Crystal & Symmetry & Method & Remark & Formation energy [eV per atom] & measured \\
\hline
Mo-Cu compound MoCu3 & Pmm2, #25 & GGA-PBEsol & - & 0.3 & - \\
Ag2O (silver oxide) & Pnma, #62 & GGA-PBEsol & - & 0.0 & Ag2O (Pn-3m): formation enthalpy -30.6 kJ/mol (298 K) \\
Hg6SeSTe4 & C2, #5 & vdW-DF3-opt2 & doubtful: it includes the strain energy of another functional's geometry & -0.1 & - \\
Al4SbAs3 & P21 & DFT-LDA & doubtful: it includes the strain energy of another functional's geometry & -0.3 & - \\
SrSi2 (strontium silicide) & P6_3/mmc, #194 & HSE & doubtful: it includes the strain energy of another functional's geometry & -0.3 & SrSi2 (I41/amd): formation enthalpy -120.9 kJ/mol (298 K, Knudsen effusion mass spectrometry and weight loss) \\
CaAlSi (calcium aluminum silicide) & Imma, #74 & rVV10 & doubtful: it includes the strain energy of another functional's geometry & -0.3 & - \\
Zr-Pt compound Zr3Pt & Pm-3n, #223 & HSE & - & -0.6 & - \\
HfWSi (hafnium tungsten silicide) & Pnma, #62 & SG4 & - & -0.7 & - \\
BaSrZnF6 (barium strontium zinc fluoride) & Imm2, #44 & PET-MAD-S 1.6 (machine-learned potential) & - & -3.6 & - \\
Ni-Au-Ag-In compound NiAu2AgIn & P3m1, #156 & DFT-LDA & doubtful: it includes the strain energy of another functional's geometry & 0.0 & - \\
Mg3CdAt8 & I-42m, #121 & r2SCAN+D3(BJ) & - & -1.1 & - \\
In5ScN6 (indium scandium nitride) & P31m, #157 & GGA-PBEsol & doubtful: two programs disagree under PBEsol & -0.3 & - \\
K4Pb2Bi3Sb (potassium lead bismuth antimonide) & Cm, #8 & PET-MAD-S 1.6 (machine-learned potential) & - & -0.4 & - \\
Sc-Zr-Ti-Cu compound Sc2ZrTiCu8 & I4/mmm, #139 & HSE & - & -0.2 & - \\
Na2LiH3I2ClBr3 & P1, #1 & PBEsol+D3 & doubtful: it includes the strain energy of another functional's geometry & -1.0 & - \\
Mg-Ti-Al compound MgTi5Al2 & Cmmm, #65 & GGA-PBEsol & - & -0.2 & - \\